Simulation summary

Task: estimate the DFT-r2SCAN result for ZrMo3 (space group Pm-3n, #223).
Answer: atomic volume 17.4 Å³ per atom

Q: What does DFT-r2SCAN give for YRu2Si2 (space group I4/mmm)?
A: The atomic volume is 16.5 Å³ per atom.

Task: estimate the DFT-r2SCAN result for CaAlB3O7 (space group Cmme).
Answer: atomic volume 8.5 Å³ per atom
As measured, CaAlB3O7 (Cmme) has a volume of 8.51 Å³/atom (diffraction).

Task: estimate the r2SCAN+rVV10 result for LiNbCl6 (space group R-3).
Answer: atomic volume 22.9 Å³ per atom

Q: What does DFT-r2SCAN give for Pt3B12S8 (space group R-3m, #166)?
A: The atomic volume is 13.2 Å³ per atom.

Task: estimate the DFT-r2SCAN result for Pb2LaF7 (space group P1).
Answer: atomic volume 15.6 Å³ per atom

Q: What does DFT-r2SCAN give for LiSiBO4 (space group C2221)?
A: The atomic volume is 9.4 Å³ per atom.
Experiment gives LiSiBO4 (I-4) a volume of 9.29 Å³/atom (diffraction).

Task: estimate the r2SCAN+rVV10 result for CsHf3Bi2Sb3 (space group P63/mmc).
Answer: atomic volume 31.6 Å³ per atom